Simulation summary

Crystal	Symmetry	Case	Functional	Remark	Volume [Å³ per atom]	lab value
beta-Sn	I41/amd, #141	biaxial ε_∥ = -0.8%, (100) plane	r2SCAN	-	27.3	unstrained Sn (I41/amd): volume 27.05 Å³/atom (diffraction)
B4PAs2Sb	Pmm2	+0.5% biaxial strain in the (100) plane	PBEsol+D3(BJ)	-	13.8	-
Cs2KInCl6	R-3	-	BLYP	-	36.7	-
N	C2221, #20	under 1 GPa	rVV10	doubtful: two programs disagree under rVV10	17.2	-
AuNb7	P4/mmm, #123	under 8 GPa	optPBE-vdW	-	17.4	-
Co2Ga2Ge	P-3m1, #164	-	PBEsol	-	13.2	-
LaScIn2N4	Cmmm	-	r2SCAN	-	13.8	-
LaCu2Si3	P6/mmm	-	MACE-MPA-0 (machine-learned potential)	-	16.8	-
CoMn2Sn3	Cmmm, #65	-	PBEsol	-	17.5	-
Pd3Ti	I4/mmm, #139	-	PET-OMat-S (machine-learned potential)	-	15.2	Pd3Ti (Pm-3m): volume 13.94 Å³/atom (diffraction)
Co9Ta2Ti	P-3m1, #164	biaxial ε_∥ = +3%, (0001) plane	PET-MAD-S 1.6 (machine-learned potential)	-	12.0	-
Cu2GeMgTe4	I-42m, #121	under 6 GPa	vdW-DF-cx	-	26.4	-
C40 CrSi2	-	-	HSE06	-	11.4	volume 12.02 Å³/atom (diffraction)
Al2In2ScZr3	I4mm, #107	-	r2SCAN	-	20.6	-
CGeSn2	P63mc, #186	biaxial ε_∥ = -2.4%, (10-10) plane	r2SCAN+SOC	-	21.3	-
GaSb	P42/mnm	-	r2SCAN	-	30.5	-
NiAs-type IrSn	P63/mmc, #194	biaxial ε_∥ = +1.5%, (11-20) plane	SOGGA	-	19.2	unstrained IrSn (P63/mmc): volume 19.05 Å³/atom (diffraction)
Al4IrRh	C2/m, #12	-	HISS	-	13.8	-
ordered Sc0.5Ga0.5N	P3m1, #156	-4.5% uniaxial strain parallel to [1-100]	PET-MAD-S 1.6 (machine-learned potential)	-	12.7	-
Sr2Ag2Al	Immm	-	HSE12s	-	28.1	-
Ni6P4Ti	P-6m2, #187	-	SevenNet-l3i5 (machine-learned potential)	-	11.7	-
AuLa3S6	P-1, #2	biaxial ε_∥ = -2.4%, (001) plane	PET-OMat-S (machine-learned potential)	-	25.7	-
In3Al3N5Sb	Cm	-	r2SCAN	-	15.1	-
As3Be4Na	R-3m, #166	-	mBEEF	-	15.8	-